Mg2Si2Zn(001) surface (No. 13) (13.3 Å film) was studied in DFT-PBEsol, where its work function φ equals 3.7 eV.
Within DFT (LDA), L10 NiZn(110) surface (No. 123) (7.7 Å film) is found to have an E_surf of 2.1 J m⁻².
Within DFT (r2SCAN), ZrSiS (P4/nmm) is found to have a volume of 17 Å³ per atom. Experimentally, it has a volume of 16.95 Å³/atom (diffraction).
Within DFT (r2SCAN), tetragonal germanium arsenide(100) surface (13.1 Å film) is found to have a work function φ of 5.0 eV.
Within DFT-PBEsol, the (11-20) surface of TiWCP (R3m) (6.3 Å film) is found to have a work function φ of 4.3 eV.
SrCa4La3 (Im-3m) was studied in PET-OMAD-S (machine-learned potential), where its bulk modulus equals 22 GPa.
Neutral antisite Li on the Sc sublattice (LiSc) in CoLiSc2 (No. 225) (32-atom cell) was studied in DFT (r2SCAN), where its density of electronic states g(E) within roughly 0.4 eV on either side of the Fermi level equals 0.662 states/eV per atom.
Within DFT-PBEsol, Ge4S3Te (No. 160) is found to have a modulus of rigidity (Hill average) of 21.10 GPa, an E_VRH of 52.68 GPa, an elastic tensor component C11 of 67.79 GPa, an elastic tensor component C12 of 12.48 GPa, an elastic tensor component C13 of 26.81 GPa and an elastic tensor component C33 of 47.13 GPa.
Au substituting for Ag (site 2 of 2) in Ag3O4 (P21/c) (16.7% Au) was studied in DFT-PBEsol, where its density of electronic states g(E) within roughly 0.4 eV on either side of the Fermi level equals 0.406 states/eV per atom.
Within DFT-PBEsol, neutral antisite Ge on the Ti sublattice (GeTi) in GeO4Ti (No. 65) (24-atom cell) is found to have a calculated largest energy gap near the Fermi level of 1.528 eV and a calculated energy gap between occupied and unoccupied states of 1.528 eV.
Within DFT-PBE, the (100) surface of Te5Se (C2) (11.7 Å film) is found to have a VBM depth below vacuum of 5.1 eV.
Within DFT-PBEsol, AgKO3Si (No. 15) is found to have a volume of 14 Å³ per atom.
potassium stannate (K2SnO3) (No. 62) was studied in DFT (LDA), where its formation energy from the elements equals -1.9 eV atom⁻¹.
Within SevenNet-0 (machine-learned potential), La8O8SSe2Te (No. 12) is found to have a modulus of rigidity (Hill average) of 38.11 GPa, an E_VRH of 98.51 GPa, a largest normal-mode wavenumber at the simulation cell's Brillouin-zone center of 408.8 1/cm, an energy relative to the composition-weighted average of La4O4SSe and La4O4TeSe in their P2/m forms of 10.27 meV per atom, a Poisson's ratio from the Hill-averaged bulk and shear moduli of 0.292 and a longitudinal wave velocity of the polycrystalline aggregate of 4.615 km/s.
C2Ge3Si4Sn (No. 44) was studied in GFN1-xTB (tight binding), where its calculated energy gap equals 0.0 eV.
Mg incorporated on the Ti sublattice (MgTi) in AlC2TaTi2 (No. 194) (25% Mg) was studied in PW91, where its density of electronic states g(E) within roughly 0.4 eV on either side of the Fermi level equals 0.433 states/eV per atom.
Within HSE06@PBE, the (100) surface plane of calcium orthostannate (Ca2SnO4) (No. 55) (8.6 Å film) is found to have a calculated lowest direct bandgap of 3.308 eV. Experiment gives bulk Ca2SnO4 (Pbam) a band gap of 5.05 eV.
ZrWC2 (P-6m2) was studied in MACE-MPA-0 (machine-learned potential), where its volume equals 11 Å³ per atom.
C4Hf3Ti (No. 123) was studied in DFT-PBEsol, where its volume equals 12 Å³ per atom.
Within HSE06@PBE, BaSrF4 (P4/mmm) is found to have a calculated energy gap of 8.7 eV.
face-centered cubic cobalt(111) surface (10.2 Å film) was studied in MEAM (force field), where its E_surf equals 1.9 J m⁻². In experiments on Co (Fm-3m), the mean surface energy is 2.282 J/m² (high temperature, near melting point).
MoTa2W2 (No. 8) was studied in PET-OMat-S (machine-learned potential), where its bulk modulus equals 242 GPa.
The (100) surface of ZrO2 (Pca21) (7.9 Å film) was studied in DFT-PBEsol, where its VBM depth below vacuum equals 7.3 eV.
The (11-20) surface of Ga3P2Sb (P3m1) (8.0 Å film) was studied in vdW-DF-C09, where its E_vac − E_CBM equals 4.0 eV.
A (010) film of PtNiGeSi (about 12 Å thick, with Ir for the outermost Pt) was studied in DFT-PBE, where its calculated energy gap equals 0.0 eV.
Ge2S3Se (R-3m) was studied in PET-OMAD-S (machine-learned potential), where its bulk modulus equals 56 GPa.
Ge incorporated on the Si sublattice (GeSi) in β-silicon nitride (1 in 12) was studied in GFN1-xTB (tight binding), where its calculated largest energy gap near the Fermi level equals 4.187 eV and its calculated energy gap between occupied and unoccupied states equals 4.187 eV. Experiment gives undoped Si3N4 (amorphous) a band gap of 5.0 eV (298 K).
Within rev-vdW-DF2, Se4SnW (No. 187) is found to have a density of electronic states g(E) within roughly 0.4 eV on either side of the Fermi level of 0.335 states/eV per atom.
BaP2Ru2(101) surface (No. 139) (11.4 Å film) was studied in DFT-PBEsol, where its average distance from each atom to its closest neighbor equals 2.497 Å, its film thickness t from the outermost nuclear positions equals 10.19 Å and its minimum atomic pair distance r_min equals 2.252 Å.
CHf4P4(100) surface (No. 139) (9.1 Å film) was studied in DFT-PBE, where its E_vac − E_CBM equals 4.4 eV.
The (11-20) surface of TiMo3C2N2 (P-3m1) (4.3 Å film) was studied in DFT (LDA), where its E_surf equals 3.5 J m⁻².
A neutral vacancy on the N sublattice (VN) (site 3 of 8) in Al7GaN8 (No. 6) (32-atom cell, from the pure elements) was studied in DFT-PBE (remark: doubtful: it includes the strain energy of another functional's geometry), where its formation enthalpy equals 5.6 eV.